[r2SCAN] cubic CuZrF6 (Fm-3m, cubic) (remark: the magnetic order is undecided): highest magnetic moment on any atom = 0.82 Bohr magnetons, magnetization = 0.09 T, min(E_non-FM) − E_FM = 0.0 meV per magnetic atom
[r2SCAN] YbMnGe (Pnma, orthorhombic): highest magnetic moment on any atom = 3.89 Bohr magnetons, magnetization = 0.00 T, magnitude of the spin polarization at the Fermi level = 0.0 %, min(E_non-FM) − E_FM = -172 meV per magnetic atom
[PBE] FeIr2Sb2 (P-6m2): highest magnetic moment on any atom = 1.70 Bohr magnetons, magnetization = 0.24 T, magnitude of the spin polarization at the Fermi level = 16 %, min(E_non-FM) − E_FM = 0.0 meV per magnetic atom
[r2SCAN] Cs10Cu9Cl20 (P-1) (remark: the magnetic order is undecided): highest magnetic moment on any atom = 0.36 Bohr magnetons, magnetization = 0.00 T
[r2SCAN] Ta3Ni2AlC (Fd-3m, cubic) (remark: the magnetic order is undecided): highest magnetic moment on any atom = 0.34 Bohr magnetons, magnetization = 0.14 T, magnitude of the spin polarization at the Fermi level = 12 %
[r2SCAN+rVV10] Ag2FeSnS4 (Pm, monoclinic): highest magnetic moment on any atom = 3.41 Bohr magnetons, magnetization = 0.00 T, min(E_non-FM) − E_FM = -408 meV per magnetic atom
[r2SCAN] Fe3Ir4Ga (P-3m1, trigonal) (remark: the magnetic order is undecided): highest magnetic moment on any atom = 3.39 Bohr magnetons, magnetization = 0.18 T, magnitude of the spin polarization at the Fermi level = 11 %, min(E_non-FM) − E_FM = -118 meV per magnetic atom
[r2SCAN] LaPd3Si2 (Imma, orthorhombic): highest magnetic moment on any atom = 0.10 Bohr magnetons, magnetization = 0.03 T, magnitude of the spin polarization at the Fermi level = 0.0 %, min(E_non-FM) − E_FM = 10 meV per magnetic atom
[r2SCAN] Pb2MnTeO6 (Fm-3m, cubic): highest magnetic moment on any atom = 4.06 Bohr magnetons, magnetization = 0.00 T, min(E_non-FM) − E_FM = -68 meV per magnetic atom
[r2SCAN+U] Li3Ni4F18 (P1): highest magnetic moment on any atom = 1.00 Bohr magnetons, magnetization = 0.05 T
[r2SCAN+U] NiRhF6 (R-3): highest magnetic moment on any atom = 1.76 Bohr magnetons, magnetization = 0.37 T, min(E_non-FM) − E_FM = 5 meV per magnetic atom
[r2SCAN] double perovskite Ba2FeMoO6 (Fm-3m, cubic): highest magnetic moment on any atom = 3.74 Bohr magnetons, magnetization = 0.36 T, magnitude of the spin polarization at the Fermi level = 100 %; vs lab value: ordered moment 4.1 μB (for Fe, 10 K, neutron powder diffraction), saturation moment per atom 0.37 μB (polycrystal, 8 K, SQUID magnetometry)
[r2SCAN] Pb2Cu2F15 (P321, trigonal): highest magnetic moment on any atom = 1.17 Bohr magnetons, magnetization = 0.00 T, magnitude of the spin polarization at the Fermi level = 0.0 %, min(E_non-FM) − E_FM = -84 meV per magnetic atom
[r2SCAN] W7Al (Im-3m, cubic) (remark: the magnetic order is undecided): highest magnetic moment on any atom = 0.07 Bohr magnetons, magnetization = 0.03 T, magnitude of the spin polarization at the Fermi level = 12 %, min(E_non-FM) − E_FM = 0.5 meV per magnetic atom
[r2SCAN+rVV10] CuZnMnVSe4 (I-4, tetragonal): highest magnetic moment on any atom = 4.23 Bohr magnetons, magnetization = 0.45 T, min(E_non-FM) − E_FM = 1 meV per magnetic atom
[r2SCAN+U] Rb3CrTeF5 (C2/m): highest magnetic moment on any atom = 2.35 Bohr magnetons, magnetization = 0.00 T, min(E_non-FM) − E_FM = -1 meV per magnetic atom
[r2SCAN+U] Ca2FeSbO6 (P21/c): highest magnetic moment on any atom = 4.02 Bohr magnetons, magnetization = 0.00 T, min(E_non-FM) − E_FM = -23 meV per magnetic atom
[r2SCAN] LiEuSb (P63/mmc, hexagonal): highest magnetic moment on any atom = 6.92 Bohr magnetons, magnetization = 1.03 T, magnitude of the spin polarization at the Fermi level = 100 %, min(E_non-FM) − E_FM = 10 meV per magnetic atom
[r2SCAN+U+rVV10] Mn3Br8 (C2/m, monoclinic): highest magnetic moment on any atom = 4.46 Bohr magnetons, magnetization = 0.50 T, magnitude of the spin polarization at the Fermi level = 100 %, min(E_non-FM) − E_FM = 8 meV per magnetic atom
[r2SCAN+rVV10] BiNpTe (I4/mmm, tetragonal): highest magnetic moment on any atom = 3.89 Bohr magnetons, magnetization = 0.00 T, magnitude of the spin polarization at the Fermi level = 0.0 %, min(E_non-FM) − E_FM = -6.5 meV per magnetic atom
[r2SCAN] WFeB (Pnma, orthorhombic): highest magnetic moment on any atom = 2.00 Bohr magnetons, magnetization = 0.00 T, magnitude of the spin polarization at the Fermi level = 0.0 %, min(E_non-FM) − E_FM = -64 meV per magnetic atom; vs lab value: ordered moment 0.8 μB (for Fe, 8 K, neutron powder diffraction)
[r2SCAN] Ti2Mn3Ga (C2/m): highest magnetic moment on any atom = 3.03 Bohr magnetons, magnetization = 0.00 T, magnitude of the spin polarization at the Fermi level = 0.0 %
[r2SCAN] VMo2S4 (C2/m, monoclinic): highest magnetic moment on any atom = 2.12 Bohr magnetons, magnetization = 0.00 T, min(E_non-FM) − E_FM = -177 meV per magnetic atom
[r2SCAN+U+rVV10] Li2MnCl4 (Imma, orthorhombic): highest magnetic moment on any atom = 4.48 Bohr magnetons, magnetization = 0.00 T, min(E_non-FM) − E_FM = -1 meV per magnetic atom